Simulation summary

Formula; Space group; System; Method; Remark; Result; experiment
In2N3Sc; Immm; -; DFT (PBEsol); without LO-TO splitting; highest Γ-point phonon frequency 519 cm-1; -
SrCdAsI; R-3m; -1% biaxial strain in the (0001) plane; CAM-B3LYP; doubtful: the k-mesh, or the interpolation on it, may be too coarse; calculated smallest valence-to-conduction band gap at the same k-point 4.603 eV; -
1T-PdSe2; -; at 1 GPa; optPBE-vdW; -; calculated energy gap 0.00 eV; PdSe2 (layered pentagonal, Pbca) at ambient pressure: band gap = 0.5 eV (optical transmission and reflection)
ordered Ga0.6Al0.4As0.2Sb0.8; R3m; -; PET-MAD-S 1.6 (machine-learned potential); -; cell volume per atom 28.0 A^3/atom; -